Calculated properties

Compound	Space group	Case	Functional	Remark	Result	experiment
WC-type NbN	#187	-	PET-MAD-S 1.6 (machine-learned potential)	-	elastic constant C44 197.8 GPa; Poisson's ratio (Hill average) 0.198; longitudinal speed of sound in a polycrystal 8.006 km/s; transverse speed of sound in a polycrystal 4.915 km/s; elastic Debye temperature 727.0 K	NbN (hexagonal epsilon-NbN, P63/mmc): Poisson's ratio = 0.272 (ceramic, 300 K, ultrasonic interferometry), longitudinal speed of sound = 8.77 km/s (ceramic, 300 K, ultrasonic interferometry), transverse speed of sound = 4.91 km/s (ceramic, 300 K, ultrasonic interferometry), Debye temperature = 738 K (ceramic, 300 K, from elastic constants, ultrasonic interferometry)
TaNb$_4$CrN$_6$	#156	+1.6% [11-20] uniaxial strain, lateral dimensions fixed	vdW-DF-cx	-	density of states within about 0.4 eV of the Fermi level 0.305 states/eV per atom; energy relative to the unstrained cell 4.922 meV/atom; uniaxial stress, positive in tension 9.329 GPa	-
InSc$_2$AlN$_4$	#10	-	PBEsol	-	formation energy -1.28 eV/atom	-
SnSiO$_4$	#65	biaxially strained by +1% in the (001) plane	PET-OMAD-S (machine-learned potential)	-	energy relative to the unstrained cell 2.491 meV/atom; mean in-plane stress, positive in tension 3.934 GPa	-
Ni$_2$SeTe	#164	-	PBE	doubtful	formation energy -0.19 eV/atom	-
In$_2$AlGaP$_3$As	#25	-	PBE+D3	-	calculated band gap 0.81 eV	-
SrNbO2Se	P4/mmm	-	PET-OMat-S (machine-learned potential)	-	volume 17.9 Å³/atom	-
ilmenite CdSnO$_3$	-	-	PBE0@PBE	-	calculated band gap 3.40 eV	band gap = 3.07 eV (ilmenite)
Li2BiNbO6	R3	+1.5% uniaxial strain along [0001]	HSE06@PBE	-	calculated smallest direct gap 3.204 eV	-
MnP-type NiSi	-	under uniaxial strain of +0.5% in the [010] direction	MS2	-	density of states within about 0.2 eV of the Fermi level 0.243 states/eV per atom	-
TaMo$_5$N$_6$	#12	-	LDA	-	density of states within about 0.4 eV of the Fermi level 0.409 states/eV per atom	-
SnGeSe2	Pmc21	-	GW (G₀W₀@PBEsol)	-	calculated band gap 0.94 eV	-
Ga$_3$AlAs$_4$	#160	-	r2SCAN	-	electron effective mass 0.07 m_e	-
cubic BaZrO3	Pm-3m	on the lattice of PbZrO3	GW (G₀W₀@PBE)	-	calculated band gap 4.75 eV	unstrained BaZrO3 (cubic perovskite, Pm-3m): band gap = 5.3 eV
RuCuAl	Fmmm	+2.4% uniaxial strain along [001], other dimensions held	PBEsol	-	mean distance to the nearest neighbour 2.377 Å; shortest distance from Ru to its first shell of neighbours 2.358 Å; longest distance from Ru to its first shell of neighbours 2.941 Å	-
MnCoPd3Ni3	P4mm	+1% uniaxial strain along [001]	PET-OMat-S (machine-learned potential)	-	energy relative to the unstrained cell 0.445 meV/atom; uniaxial stress, positive in tension 1.130 GPa	-